First-principles data

We ran DFT (PBE) on a tin-for-arsenic substitution (SnAs) in ordered In₀.₅Ga₀.₅As₀.₅Sb₀.₅ [No. 160] (25% Sn-doped) and found that its a-axis lattice constant is 4.432 Å, its lattice constant c is 21.67 Å, its average bond length at the dopant site (4 nearest neighbors) is 2.735 Å and its relative change in volume per atom is 3.000 %.
When a neutral nickel monovacancy (VNi) (site 2 of 3) in Ni₃CoSi₄ [No. 6] (32-atom supercell, elemental reference states) is calculated with r2SCAN meta-GGA (remark: doubtful: it includes the strain energy of another functional's geometry), the formation energy E_f is 2.08 eV.
When a (100) slab of ordered YSc₀.₅In₀.₅N₂ [No. 139] (11.9 Å thin film) is calculated with BLYP, the IP is 3.27 eV.
We ran r2SCAN+D3(BJ) on ZrTiO4 [Pmma] and found that its ΔE_f is -3.50 eV/atom. In the lab, ZrTiO4 (orthorhombic alpha-PbO2 type, disordered, Pbcn) shows a formation enthalpy of -2015 kJ/mol (powder, 298 K, oxide-melt solution calorimetry with tabulated oxide enthalpies).
When S substituting for Se (site 1 of 4) in Pt3Se4Te2 [P3m1] (1 in 16) is calculated with PBE+D3(BJ), the density of electronic states g(E) within roughly 0.4 eV on either side of the Fermi level is 0.298 states/eV per atom.
We ran WC on C54 titanium digermanide (remark: doubtful: it includes the strain energy of another functional's geometry) and found that its ΔE_f is -0.50 eV/atom.
When Zn substituting for Al in FeIrAl2 [Fm-3m] (25% Zn) is calculated with WC, the density of electronic states g(E) within roughly 0.4 eV on either side of the Fermi level is 0.787 states/eV per atom, the spin polarization ratio near the Fermi energy is -60.60 %, the total spin magnetic moment of the cell is 1.673 μ_B and the maximum atom-resolved spin moment is 0.835 μ_B.
When a (10-10) slab of CdPb₂S₂Se [No. 164] (10.7 Å thin film) is calculated with DFT (PBEsol), the conduction band minimum below the vacuum level is 4.43 eV.
When a neutral lithium interstitial (Liᵢ) in ordered Sn₀.₅Ge₀.₁Si₀.₄ [No. 8] (calculated in a cell of 30 atoms) is calculated with r2SCAN meta-GGA, the density of electronic states g(E) within roughly 0.4 eV on either side of the Fermi level is 0.200 states/eV per atom.
We ran DFT-LDA on Ni₂Hf₃Si₃ [No. 63] and found that its a-axis lattice constant is 3.777 Å, its b-axis lattice constant is 9.665 Å and its lattice constant c is 12.71 Å. Measurements on it find a = 3.831, b = 9.862, c = 13.003 Å (diffraction, on the paper's own axes).
When Ru substituting for Co (6-fold site) in Ti4Co7Ge6 [Im-3m] (14.3% Ru) is calculated with DFT (PBEsol) (remark: doubtful: the average over energy may be far from the value at the Fermi level itself, and can even change the other way), the density of electronic states g(E) within roughly 0.4 eV on either side of the Fermi level is 0.520 states/eV per atom.
We ran PET-OMat-S (machine-learned potential) on a (110) slab of cubic cadmium sulphide [No. 216] (16.5 Å thin film) and found that its specific surface energy is 0.35 J/m².
We ran MACE-MPA-0 (machine-learned potential) on Hg3Mg3Se5S [P31m] and found that its shear modulus (VRH average) is 15.42 GPa, its Young's modulus (Voigt–Reuss–Hill average) is 41.42 GPa, its highest Gamma-point phonon wavenumber of the calculated cell is 289.2 cm⁻¹ and its energy of mixing ΔE_mix (reference states: HgMgS₂ and HgMgSe₂, both in space group P3m1) is 5.948 meV atom⁻¹.
When a neutral selenium monovacancy (VSe) (site 1 of 3) in arsenic selenide (As₂Se₃) [No. 12] (30-atom supercell, As-rich conditions) is calculated with PBE+D3(BJ), the formation energy E_f is 1.37 eV.
When a sheet of TaSnS4 is calculated with r2SCAN meta-GGA, the work function Φ is 5.52 eV.
When a neutral germanium monovacancy (VGe) (site 3 of 7) in ordered Ge₀.₈₇₅Si₀.₁₂₅ [No. 156] (calculated in a cell of 32 atoms) is calculated with DFT (PBE), the theoretical E_LUMO − E_HOMO is 0.000 eV.
We ran PBE+D3(BJ) on a sheet of HfZr3Se8 [P-3m1] (1 layer) and found that its mean nearest-neighbour distance is 2.681 Å, its vertical distance between the top and bottom atoms is 3.187 Å and its a-axis lattice constant is 7.503 Å.
When a neutral indium monovacancy (VIn) (next to 3 As and 1 Sb) in GaIn₂As₂Sb [No. 156] (calculated in a cell of 24 atoms) is calculated with RPBE, the density of electronic states g(E) within roughly 0.4 eV on either side of the Fermi level is 0.390 states/eV per atom.
We ran r2SCAN+SOC on Ti₃Hf₂CN₄ [No. 166] and found that its density of electronic states g(E) within roughly 0.4 eV on either side of the Fermi level is 0.353 states/eV per atom.
When nickel disilicide (NiSi₂) [No. 225] is calculated with RPBE, the atomic volume is 13.7 A^3/atom. When it is measured, the volume is 13.17 Å³/atom (diffraction).
We ran DFT (PBE) on the (100) surface of MgZnO2 [Pmn21] (6.6 Å film) and found that its specific surface energy is 1.09 J/m².
When Ge substituting for Al (12-fold site) in La3Al11 [C2/m] (1 in 22) is calculated with DFT-LDA (remark: doubtful: it includes the strain energy of another functional's geometry), the energy of substitution is 0.18 eV.
We ran HSE06@PBE on the (010) surface of LiBO2 [P21/c] (8.7 Å film) and found that its theoretical band gap E_g is 6.90 eV. Experiment gives bulk LiBO2 (P21/c) an optical gap of 7.56 eV (vacuum-UV transmission cutoff).
We ran WC on SnZrPbBaO₆ [No. 216] and found that its ΔE_f is -2.43 eV/atom.
When ordered Sc₀.₅In₀.₅N [No. 166] is calculated with PET-OMat-S (machine-learned potential), the elastic stiffness coefficient c44 is 74.37 GPa, the ν_H is 0.273, the polycrystalline longitudinal sound velocity is 6.899 km/s, the shear sound speed (polycrystalline) is 3.856 km/s and the Debye temperature derived from elastic moduli is 554.0 K.
We ran PBE0@PBE on AgLiCl₂ [No. 59] and found that its theoretical band gap E_g is 4.48 eV.
When SnSi₅C₆ [No. 6] is calculated with DFT (PBEsol), the hole effective mass (harmonic mean over directions) is 0.555 m_e.
When the (001) surface of LiAlO2 [P41212] (4.7 Å film) is calculated with DFT (PBE), the conduction band minimum below the vacuum level is 2.54 eV.
We ran r2SCAN meta-GGA on dichromium triselenide (Cr₂Se₃) [No. 148] and found that its maximum atom-resolved spin moment is 2.926 μ_B. When it is measured, the ordered moment is 2.6 μB (for Cr, 6.5 K, quoted from the magnetic structure study of Adachi et al.).
We ran PBE+D3(BJ) on GeCr2SiTe6 [R3] and found that its ΔE_f is -0.18 eV/atom.
We ran DFT-LDA on a neutral nitrogen monovacancy (VN) (next to 4 In and 2 Y) in In₃YN₄ [No. 221] (calculated in a cell of 32 atoms) and found that its average nearest-neighbor outward relaxation at the defect site is 0.029 Å and its largest displacement magnitude among host-lattice atoms is 0.057 Å.
When a (11-20) slab of PbTaS₂ [No. 194] (8.4 Å thin film) is calculated with r2SCAN+SOC, the theoretical band gap E_g is 0.00 eV. When bulk PbTaS2 (P63/mmc) is measured, the band gap is 0 eV (a metal, no gap).